Computed values

[DD-RSH-CAM] NaLa2C3O9F (space group P-6m2), S-for-O substitution (3-fold site), site fraction 1/27: theoretical largest spacing between adjacent energy levels near the Fermi level = 7.287 eV, theoretical electronic gap between occupied and empty levels = 7.287 eV
[GGA-PBEsol] MoSSe, P-for-S substitution in a sheet, site fraction 1/12: theoretical largest spacing between adjacent energy levels near the Fermi level = 1.285 eV, theoretical electronic gap between occupied and empty levels = 0.234 eV
[HSE] MnB2TiO6 (space group R-3), neutral interstitial H atom, cell size N_atoms = 40: theoretical largest spacing between adjacent energy levels near the Fermi level = 1.356 eV, theoretical electronic gap between occupied and empty levels = 1.149 eV, net μ_spin per cell = 21 μ_B, largest atomic spin magnetic moment = 4.460 μ_B
[B1WC] chalcopyrite ZnSiAs2, Hg-for-Zn substitution, site fraction 1/16: theoretical largest spacing between adjacent energy levels near the Fermi level = 1.825 eV, theoretical electronic gap between occupied and empty levels = 1.825 eV; vs experiment: undoped ZnSiAs2 (chalcopyrite, I-42d): band gap = 1.7 eV (298 K)
[DD-RSH-CAM] Ba2MgUO6 (space group Fm-3m), neutral interstitial H atom, cell size N_atoms = 40 (remark: doubtful): theoretical largest spacing between adjacent energy levels near the Fermi level = 4.201 eV
[HSE] InAlPSb (space group Pmm2): theoretical largest spacing between adjacent energy levels near the Fermi level = 0.842 eV, theoretical electronic gap between occupied and empty levels = 0.842 eV
[HISS] Cs4SSe (space group R-3m), N-for-S substitution, site fraction 1/4: theoretical largest spacing between adjacent energy levels near the Fermi level = 1.914 eV, theoretical electronic gap between occupied and empty levels = 1.914 eV, net μ_spin per cell = 1 μ_B, largest atomic spin magnetic moment = 0.976 μ_B
[GGA-PBEsol] α-Ga2O3, Pd-for-Ga substitution, site fraction 1/16 (remark: doubtful): theoretical largest spacing between adjacent energy levels near the Fermi level = 1.493 eV; vs experiment: undoped Ga2O3 (α, corundum, R-3c): band gap = 5.1 eV
[GW (G0W0 from r2SCAN)] Cs5Nb2S4Cl9 (space group Immm), Br-for-Cl substitution (site 2 of 3), site fraction 1/18: theoretical largest spacing between adjacent energy levels near the Fermi level = 3.706 eV, theoretical electronic gap between occupied and empty levels = 3.706 eV
[PBE0] RbKPdBr4 (space group Pmmm), Cl substituting for Br, 1 in 16: theoretical largest spacing between adjacent energy levels near the Fermi level = 3.485 eV, theoretical electronic gap between occupied and empty levels = 3.485 eV
[HSE] SrLa2RuO6 (space group R-3): theoretical largest spacing between adjacent energy levels near the Fermi level = 2.143 eV, theoretical electronic gap between occupied and empty levels = 2.143 eV, largest atomic spin magnetic moment = 1.397 μ_B
[HSE] stannite Cu2CdGeSe4 (space group I-42m), Na-for-Ge substitution, site fraction 1/4: theoretical largest spacing between adjacent energy levels near the Fermi level = 0.643 eV, theoretical electronic gap between occupied and empty levels = 0.000 eV; vs experiment: Cu2CdGeSe4 (I-42m): optical gap = 1.2 eV (taken as a direct gap, at 300 K, from a Tauc plot of absorption, on a single crystal)